| compound | symmetry | system | functional | remark | result | experiment |
|---|---|---|---|---|---|---|
| Hg3MgTeSe3 | Cm, No. 8 | - | DFT-r2SCAN | - | formation energy -0.50 eV/atom | - |
| Ba2MgSeO6 | Fm-3m | - | PBEsol+D3(BJ) | - | formation energy -2.24 eV/atom | - |
| CaZn3Au4 | P4/mmm | - | DFT-PBEsol | without LO-TO splitting | highest zone-center phonon frequency 241 cm-1 | - |
| Ga2Se2Te | I41md | - | DFT-HSE06 | - | volume 29.3 Å³/atom | volume = 28.26 Å³/atom (diffraction) |
| Sr2NbO4 | I4/mmm | -1% uniaxial strain along [110] | r2SCAN+SOC | - | density of states within about 0.2 eV of the Fermi level 0.413 states/eV per atom; energy relative to the unstrained cell 0.599 meV/atom; uniaxial stress, positive in tension -1.383 GPa | - |
| BiCu2Ca2As | P-6m2, No. 187 | - | LDA (VWN) | - | density of states within about 0.2 eV of the Fermi level 0.195 states/eV per atom | - |
| Cs3RbAuI2Cl | Pm | - | DFT-r2SCAN | - | lattice constant a 9.031 Å; lattice constant b 5.196 Å; lattice constant c 9.038 Å; density 4.026 g/cm³; mean distance to the nearest neighbour 3.582 Å; β of the conventional cell 109.3 ° | - |
| W2RuN3 | Cm, No. 8 | - | DFT-r2SCAN | - | volume 10.6 Å³/atom | - |
| V2CP2 | C2/m, No. 12 | - | r2SCAN+D3(BJ) | - | volume 11.3 Å³/atom | - |
| InBN2 | P-4m2, No. 115 | external pressure of 1.5 GPa | PET-MAD-S 1.6 (machine-learned potential) | - | volume 9.9 Å³/atom | - |
| AgKCl2 | R-3m, No. 166 | - | DFT-r2SCAN | - | lowest optical phonon at the zone centre (negative if imaginary) 62.97 cm⁻¹ | - |
| GaAgY2 | Amm2, No. 38 | - | MS-PBEl | - | formation energy -0.53 eV/atom | - |
| NbInO3 | P4mm, No. 99 | - | DFT-PBEsol | doubtful: it relaxed to a cell whose proportions differ from the given one's by over 8% | formation energy -2.10 eV/atom | - |
| GaMo2 | I4/mmm, No. 139 | - | rVV10 | - | density of states within about 0.2 eV of the Fermi level 0.895 states/eV per atom; mean Fermi velocity 3.162 10⁵ m/s | - |
| Pb5Hg2S4Se3 | R3m, No. 160 | - | DFT-r2SCAN | - | formation energy -0.50 eV/atom | - |
| Au3V2Nb | P4/mmm, No. 123 | - | rVV10 | - | volume 16.7 Å³/atom | - |
| ordered Si0.5Ge0.125Sn0.375 | Pmm2, No. 25 | (010) plane strained biaxially by +0.8% | rVV10 | - | density of states within about 0.2 eV of the Fermi level 0.057 states/eV per atom; energy relative to the unstrained cell 1.255 meV/atom; mean in-plane stress, positive in tension 0.926 GPa | - |
| RuMoZr2 | Fm-3m, No. 225 | - | DFT-PBEsol | - | volume 17.3 Å³/atom | - |
| Al5As3Sb2 | R3m | - | PET-OMAD-S (machine-learned potential) | - | lowest optical phonon at the zone centre (negative if imaginary) 41.21 cm⁻¹; mean lattice thermal conductivity at 300 K 27.58 W/(m K); lattice thermal conductivity across the c axis at 300 K 31.33 W/(m K); mean lattice thermal conductivity at 300 K with a single isotope of each element 27.87 W/(m K) | - |
| AgHg2GaS4 | I-42m | - | GW (G0W0 from HSE06) | - | calculated band gap 1.22 eV | - |
| TlPbKBr6 | P312, No. 149 | - | DFT (LDA) | doubtful | hole mass (harmonic mean over directions) 3.584 m_e | - |
| TiO2 | C2/m, No. 12 | - | r2SCAN+rVV10+SOC | - | volume 11.6 Å³/atom | TiO2 (P42/mnm): volume = 10.41 Å³/atom (diffraction) |
| BiLiCs2Cl6 | Fm-3m, No. 225 | - | WC | - | lowest optical phonon at the zone centre (negative if imaginary) 21.95 cm⁻¹ | - |
| CdCaK2Sb2 | P-4m2, No. 115 | +1.2% [100] uniaxial strain | DFT-HSE06 | - | calculated band gap 1.25 eV | - |